Computed values

DFT-PBEsol gives eta-AuSn4 (Ccce, no. 68) a volume per atom of 24.9 A^3/atom. Experiment gives AuSn4 (Aea2) a volume of 24.84 Å³/atom (diffraction).

DFT-PBEsol predicts that SrPbTi2O6 (P4mm, no. 99) (remark: doubtful: the cell is unstable against strain in DFT) has a C11 of 313.5 GPa, a C12 of 98.52 GPa, a C13 of 87.95 GPa, a C33 of 133.1 GPa and a C44 of -141.1 GPa.

DFT-PBE gives HgZnSSe (P3m1, no. 156) (biaxial ε∥ = -1.5%, (0001) plane) an E(ε) − E(0) of 3.349 meV/atom and a direction-averaged in-plane stress σip (positive for tension) of -1.349 GPa.

HSE06@PBE gives CdZnS2 (P3m1, no. 156) a theoretical minimum direct energy gap of 2.286 eV.